Calculated properties

- CsNaSe₃Ti (Cmcm): r2SCAN, of the electrons alone, at long wavelengths birefringence 0.563, index of refraction (n) 2.347
- CsPb₃Sn₂ (P3̄m1): a learned potential, on a structure that the potential relaxed and DFT didn't volume after relaxation with a machine-learning interatomic potential instead of DFT 34.28 Å³ per atom, MLFF formation energy E_form of the MLFF-optimised structure without DFT re-optimisation -0.096 eV atom⁻¹, machine-learned force field energy above the hull of competing phases (MLFF-optimised geometry, not optimised by DFT) 57 meV per atom
- F₂Ge (P2₁2₁2₁): r2SCAN+D4 magnetic moment 0.00 Bohr magnetons per atom
- AsAuBaBiLi (P4/nmm): r2SCAN meta-GGA density ρ 8.09 g/cm3, energy above the convex hull of competing phases 22 meV per atom, cohesive energy 3.26 eV atom⁻¹, Fermi-level density of states 0.19 per eV per atom
- F₂HKMg (P4/mmm): an optimally tuned hybrid (PBE-based) calculated lowest direct band gap minus fundamental band gap from the optimally tuned hybrid 0.26 eV, tuned short-range Fock exchange fraction α 54.5 %, spread Ω of the Wannier function used in the optimal tuning 2.16 Å²
- Ag3BO3-II (R-3c): r2SCAN meta-GGA V/N 14.4 Å³ per atom; vs measured: Ag3BO3 (R32): volume = 13.59 Å³/atom (diffraction)
- ScZr3TiSi3 (P-31m): r2SCAN meta-GGA (remark: the magnetic order is undecided) magnetic moment 0.00 Bohr magnetons per atom
- stibnite (S₃Sb₂): r2SCAN+rVV10 magnetic moment 0.00 Bohr magnetons per atom
- B₂Ca₃H₉Sb (P2₁): DFT (PBEsol) formation energy per atom -0.49 eV atom⁻¹
- Ar₃Hg (P6₃/mmc): r2SCAN+rVV10 magnetic moment 0.00 Bohr magnetons per atom
- B₂O₉Si₂Zn₂ (P4̄): r2SCAN+rVV10 (remark: without LO-TO splitting) highest phonon wavenumber at q = 0 (without LO–TO splitting) 1488 cm⁻¹
- NNbS (Pmmn): r2SCAN+D4 V/N 17.4 Å³ per atom
- CuScSe₃Sr (Cmcm): r2SCAN, averaged at 300 K direction-averaged hole mass 0.63 m_0
- HfNW (P4/nmm): r2SCAN meta-GGA V/N 13.2 Å³ per atom
- H₄KPd (Cmmm): r2SCAN+rVV10 V/N 11.4 Å³ per atom
- LiO₂Ta (R3m): PBEsol, for one domain at 0 K magnitude of the longitudinal piezoelectric coefficient d33 along c 0.4 pC/N
- HgK₃Sb₃Zn₂ (Cmcm): r2SCAN+rVV10 magnetic moment 0.00 Bohr magnetons per atom
- Ru₂Si₂Tc (I4mm): r2SCAN with the coupling to phonons Sommerfeld constant γ from r2SCAN 8.84 mJ/(mol K²)
- Ba₃Ir₄Na (P6₃/mmc): r2SCAN+rVV10 max. eigenvalue of the ωp tensor 9.31 eV, range of the plasma energy ħω_p over all directions (highest minus lowest) 7.85 eV
- BeCl₄Li₂ (R3̄): r2SCAN meta-GGA magnetic moment 0.00 Bohr magnetons per atom
- CaZn2N2 (P-3m1): HSE06 hybrid DFT calculated VBM–CBM gap 1.95 eV; vs measured: band gap = 1.8 eV (trigonal P-3m1, powder, 300 K, diffuse reflectance)
- O₅TaV (Pnma): r2SCAN meta-GGA calculated smallest direct band-gap energy Eg,dir 2.33 eV
- LiTl (Pm-3m): DFT (PBEsol) intrinsic resistivity at 300 K 10.5 uOhm cm
- As₂BaCoRu (I4̄m2): phonons alone in PBEsol, at 300 K electron mean free path at 300 K 5.4 nm